Computed values

BeS in P-3m1 by LDA -> volume per atom 15.0 A^3/atom
SrNi<sub>2</sub>Ge in R-3m, No. 166 by HSE06 -> computed band-gap energy 0.00 eV
Au<sub>5</sub>Ag in Cmmm, No. 65, Cu atom occupying an Ag lattice site, 1 in 6 by r2SCAN (remark: doubtful) -> average DOS within approximately ±0.4 eV of the Fermi level 0.254 states/eV per atom
Ti<sub>3</sub>VC<sub>2</sub>N<sub>2</sub> in P4/mmm, No. 123 by HSE06 -> average DOS within approximately ±0.4 eV of the Fermi level 0.334 states/eV per atom
Cu3Nb2O8 in P-1, (001) surface, 17.3 Å film by r2SCAN (remark: not the ground state) -> surface energy σ 1.01 J/m^2
Ru2PtGa3 in P4/mmm, Mn substituting for Ru, 1 in 8 by MACE-MPA-0 (machine-learned potential) -> ΔE<sub>sub</sub> 0.40 eV
cobalt(II) bromide in P-3m1, No. 164, 2D form, 1 layer by LDA+U -> electron affinity 4.83 eV
Zn<sub>4</sub>SSe<sub>3</sub> in P-4m2, No. 115, As atom occupying a Se lattice site (site 2 of 2), 1 in 12 by HSE06 -> computed widest band gap in the vicinity of the Fermi level 1.819 eV, computed electronic gap between occupied and empty levels 0.000 eV, largest single-site spin moment (m<sub>max</sub>) 0.275 μ_B
ScCo<sub>2</sub>NiC in P4/mmm, No. 123, neutral C-site vacancy, 30-atom cell, from the pure elements by HSE06 (remark: doubtful: it includes the strain energy of another functional's geometry) -> formation energy E<sub>f</sub> 0.29 eV
SrAg<sub>4</sub>Zn in P-6m2, No. 187 by r2SCAN+rVV10 -> average DOS within approximately ±0.4 eV of the Fermi level 0.380 states/eV per atom
IrNiSe<sub>4</sub> in C2/m, No. 12, Te atom occupying a Se lattice site (next to 2 Ir and 1 Ni), 1 in 24 by vdW-DF-cx (remark: doubtful: it includes the strain energy of another functional's geometry) -> ΔE<sub>sub</sub> 0.24 eV
NaMn3O6 in C2/m, (010) surface, 8.4 Å film by PBEsol -> magnetization M 1.00 μB per atom
Mg2Cd3S3Te2 in R3m by HSE06 -> volume per atom 28.3 A^3/atom
Ti<sub>4</sub>RuAg (110) in P4/mmm, No. 123, 8.5 Å film by HSEsol -> computed band-gap energy 0.00 eV
NaNiO2 in P21/c, (010) surface, 13.5 Å film by r2SCAN -> ionisation energy 4.15 eV
Ca<sub>2</sub>Pd<sub>2</sub>Bi in C2/c, No. 15 by vdW-DF -> average DOS within approximately ±0.2 eV of the Fermi level 0.444 states/eV per atom
weberite-type Na<sub>2</sub>Te<sub>2</sub>O<sub>7</sub> by HSE06 -> computed band-gap energy 2.64 eV
BaSiSe3 in C2/m, (001) surface, 10.7 Å film by rev-vdW-DF2 -> computed band-gap energy 2.32 eV
Cu<sub>2</sub>CdO<sub>4</sub> in I4<sub>1</sub>/a, No. 88 by DSH -> computed widest band gap in the vicinity of the Fermi level 2.379 eV, computed electronic gap between occupied and empty levels 2.379 eV
Na3HoCl6 in P2_1/c by PBEsol -> volume per atom 24.6 A^3/atom; vs measured: volume 25.39 Å³/atom (293 K, diffraction)
Y2Ni2AlGa3 in Cm by r2SCAN -> density 6.381 g/cc, mean NN distance 2.550 Å, cell length a 10.24 Å, cell parameter along the b axis 4.040 Å, unit cell dimension c 6.683 Å, β (conventional cell) 90.54 deg
AgTlRhF<sub>6</sub> in P312, No. 149, neutral Cu interstitial, 27-atom cell by PBEsol+DMFT -> maximum dynamically screened moment of a d shell in the paramagnetic state 0.978 μ_B, largest unscreened (instantaneous) d-shell local moment 0.992 μ_B
SrAgVO<sub>4</sub> in P2<sub>1</sub>/m, No. 11, Mg atom occupying an Ag lattice site, 1 in 4 by MS1 (remark: doubtful: it includes the strain energy of another functional's geometry) -> ΔE<sub>sub</sub> -3.07 eV
Ba<sub>2</sub>Ag<sub>2</sub>Sn (010) in C2/c, No. 15, 9.4 Å film by BLYP+D3 -> work function 1.41 eV
HfFeRhAl, (110)-oriented film, about 9 Å thick, with Tl for the outermost Al by MS-B86bl -> average DOS within approximately ±0.2 eV of the Fermi level 0.385 states/eV per atom, DOS spin polarization near E<sub>F</sub> -24.63 %, largest single-site spin moment (m<sub>max</sub>) 1.937 μ_B
chalcopyrite magnesium silicon arsenide, Sn atom occupying an As lattice site, 1 in 32 by PBEsol -> net spin magnetisation per cell 1 μ_B, largest single-site spin moment (m<sub>max</sub>) 0.174 μ_B
Sr2YS3 in P-3m1 by PBEsol -> average DOS within approximately ±0.4 eV of the Fermi level 0.249 states/eV per atom
NaCa<sub>3</sub>Bi<sub>2</sub>H in Immm, No. 71 by PBEsol -> lowest optical phonon frequency at Γ (imaginary shown as negative) -93.32 cm^-1
PtAgF4 in Fmmm, Hg substituting for Ag, 1 in 4 by HSE06 (remark: doubtful: it relaxed to a cell whose proportions differ from the given one's by over 8%) -> average DOS within approximately ±0.4 eV of the Fermi level 0.230 states/eV per atom
Mg2Cd2Se3Te in R3m by LDA -> computed widest band gap in the vicinity of the Fermi level 0.420 eV, computed electronic gap between occupied and empty levels 0.420 eV
VPt<sub>4</sub>Pd<sub>2</sub> (100) in C2/m, No. 12, 8.6 Å film by optB86b-vdW (remark: doubtful: it includes the strain energy of another functional's geometry) -> surface energy σ 2.35 J/m^2
KNa<sub>4</sub>I<sub>5</sub> (100) in Immm, No. 71, 4.6 Å film by HSE06 -> computed minimum direct band gap 4.463 eV